First-principles data

Task: estimate the r2SCAN meta-GGA result for SrCuBiSe3 in P21/m (remark: without LO-TO splitting).
Answer: highest-frequency Γ mode without LO–TO splitting 181 cm⁻¹

Q: What does DFT (PBEsol) give for A15 Nb₃Te (remark: without LO-TO splitting)?
A: The highest-frequency Γ mode without LO–TO splitting is 273 cm⁻¹.

Task: estimate the DFT (PBEsol) result for NaLa2TaS4O2 in P1 (remark: without LO-TO splitting).
Answer: highest-frequency Γ mode without LO–TO splitting 632 cm⁻¹

When unstrained WSe2 (P63/mmc) is measured, the highest zone-centre phonon is 310 cm⁻¹ (resonant Raman scattering).
Q: What does r2SCAN+D3(BJ) give for 2H-WSe₂ (under +6.75% shear between [1-100] and [11-20]) (remark: without LO-TO splitting)?
A: The highest-frequency Γ mode without LO–TO splitting is 311 cm⁻¹.

Q: What does DFT (PBEsol) give for InAl2PBi2 in P3m1 (remark: without LO-TO splitting)?
A: The highest-frequency Γ mode without LO–TO splitting is 310 cm⁻¹.

Q: What does HSE06 hybrid DFT give for Pd2B in Pnnm (-3.6% biaxial strain in the (100) plane, other dimensions held) (remark: without LO-TO splitting)?
A: The highest-frequency Γ mode without LO–TO splitting is 650 cm⁻¹.

Task: estimate the DFT (PBEsol) result for BaAgP in P6₃/mmc (remark: without LO-TO splitting).
Answer: highest-frequency Γ mode without LO–TO splitting 233 cm⁻¹

Q: What does HSE06 hybrid DFT give for Pd₂AuZn₃ in P4/mmm (under 10 GPa pressure) (remark: without LO-TO splitting)?
A: The highest-frequency Γ mode without LO–TO splitting is 224 cm⁻¹.